Al<sub>2</sub>PdPtY<sub>4</sub> (Pmm2), 2 + 2 superlattice; r2SCAN meta-GGA; volume per atom 23.6 Å3/atom
AgCuHfSn<sub>4</sub>Zr (Pmm2), 1 + 1 superlattice; TPSS; near-Fermi-level density of states (DOS, window half-width ≈ 0.4 eV) 0.431 states/eV per atom
NbS<sub>2</sub>Se<sub>2</sub>W (P3m1), 4 + 4 superlattice; DFT-LDA (remark: doubtful: it includes the strain energy of another functional's geometry); E<sub>f</sub> -0.91 eV/atom
Ba<sub>2</sub>Ge<sub>4</sub>InPt<sub>2</sub>Sn (P4mm), 1 + 1 superlattice; GGA-PBEsol; E<sub>f</sub> -0.67 eV/atom
As<sub>4</sub>HgMg<sub>4</sub>Zn (P3m1), 2 + 2 superlattice; HSE06 hybrid DFT; volume per atom 20.9 Å3/atom
MoN<sub>2</sub>Ta<sub>2</sub>W (P2<sub>1</sub>/m), 2 + 2 superlattice; r2SCAN meta-GGA; crystallographic density D<sub>x</sub> 14.90 g/cm³; mean nearest-neighbor separation 2.197 Å; lattice constant a 6.167 Å; unit-cell edge length b 3.084 Å; lattice constant c 7.848 Å; β (conventional cell) 90.00 °
C15 Al<sub>2</sub>Gd; PBEsol+SOC; total magnetic moment per atom 2.45 μB/atom; vs lab value: saturation moment per atom = 2.32 μB (C15)
vanadium antimonide (P6/mmm); SevenNet-l3i5 (machine-learned potential); volume per atom 19.2 Å3/atom
BaHgO<sub>2</sub> (R-3m); HSE06 hybrid DFT; optical transition energy (median) 8.083 eV
Ag<sub>4</sub>AuPt (P-3m1), 3 + 3 superlattice; r2SCAN meta-GGA; volume per atom 16.9 Å3/atom
Mg<sub>5</sub>Y (Cmmm); GGA-PBEsol; near-Fermi-level density of states (DOS, window half-width ≈ 0.4 eV) 0.625 states/eV per atom
strontium titanate (Amm2); r2SCAN meta-GGA (remark: doubtful); volume per atom 12.0 Å3/atom; vs lab value: SrTiO3 (Pm-3m): volume = 11.91 Å³/atom (diffraction)
Ba3STeSe (P2/m, No. 10), 1 + 1 superlattice; HSE06 hybrid DFT; crystallographic density D<sub>x</sub> 4.798 g/cm³; mean nearest-neighbor separation 3.310 Å; lattice constant a 8.196 Å; unit-cell edge length b 4.728 Å; lattice constant c 11.62 Å; β (conventional cell) 90.00 °
Al<sub>2</sub>CrGa<sub>2</sub>Ti<sub>4</sub>W (P2/m), 2 + 2 superlattice; PET-OMat-S (machine-learned potential); bulk modulus 121 GPa
AlPd<sub>2</sub> (I4/mcm); HSE12s; near-Fermi-level density of states (DOS, window half-width ≈ 0.4 eV) 0.283 states/eV per atom
Mn<sub>3</sub>RhZr<sub>4</sub> (P4/mmm); DFT-LDA; near-Fermi-level density of states (DOS, window half-width ≈ 0.4 eV) 1.167 states/eV per atom; spin polarisation of the electronic states near the Fermi level -39.90 %
CdY<sub>2</sub>Zn (Pmma); MACE-MPA-0 (machine-learned potential); E<sub>f</sub> -0.36 eV/atom
CoPtZr<sub>4</sub> (I422); PET-OMat-S (machine-learned potential); elastic stiffness c44 28.56 GPa; Poisson's ratio (Voigt–Reuss–Hill average) 0.430; aggregate compressional wave velocity V<sub>P</sub> 4.114 km/s; polycrystalline shear wave velocity 1.443 km/s; elastic Debye temperature θ<sub>D</sub> 181.5 K
LuBiO4 (C2/c); r2SCAN+rVV10 (remark: doubtful: the result may owe much to the strain of another method's geometry); calculated bandgap 1.17 eV
Ni<sub>2</sub>TiZr (C2/m), 2 + 2 superlattice; EAM (force field) (remark: doubtful: it relaxed to a cell whose proportions differ from the given one's by over 8%); bulk modulus 123 GPa
As<sub>2</sub>BiSbSc<sub>4</sub> (R-3m), 2 + 2 superlattice; GGA-PBEsol; volume per atom 22.5 Å3/atom
Cl<sub>2</sub>CrFIn (P4/mmm); GGA-PBEsol; elastic stiffness c13 32.66 GPa; elastic stiffness c33 138.8 GPa; elastic stiffness c44 20.26 GPa; largest on-site spin moment 3.429 μB; Poisson's ratio (Voigt–Reuss–Hill average) 0.313; aggregate compressional wave velocity V<sub>P</sub> 4.431 km/s
As<sub>4</sub>BeGeHgSi (I-4), 1 + 1 superlattice; WC (remark: doubtful: it includes the strain energy of another functional's geometry); E<sub>f</sub> -0.06 eV/atom
HfPdRuCu (P4/mmm), 2 + 2 superlattice; PET-OMAD-S (machine-learned potential); E<sub>f</sub> -0.47 eV/atom
Al<sub>2</sub>As<sub>2</sub>GaInSb<sub>2</sub> (P1); r2SCAN meta-GGA (remark: doubtful); electron effective mass 0.08 m_e
NbMoCN (P-3m1), 2 + 2 superlattice; TPSS; near-Fermi-level density of states (DOS, window half-width ≈ 0.4 eV) 0.529 states/eV per atom
Al2SbAs (P-6m2), 1 + 1 superlattice; OFR2; E<sub>f</sub> -0.11 eV/atom
antiperovskite AlCLu<sub>3</sub>; MS2 (remark: doubtful: it includes the strain energy of another functional's geometry); E<sub>f</sub> -0.49 eV/atom
AsMnTe<sub>2</sub> (R-3m), 1 + 1 superlattice; HSE06 hybrid DFT; calculated bandgap 0.00 eV
C<sub>3</sub>MgZn (P2/c), 2 + 2 superlattice; PET-OMat-S (machine-learned potential); volume per atom 12.6 Å3/atom
AlAg (P-6m2), 3 + 3 superlattice; MVS; near-Fermi-level density of states (DOS, window half-width ≈ 0.4 eV) 0.311 states/eV per atom
Br<sub>2</sub>H<sub>2</sub>Se<sub>2</sub>TiZr (R3m), 2 + 2 superlattice; DFT-LDA (remark: doubtful: it includes the strain energy of another functional's geometry); E<sub>f</sub> -1.33 eV/atom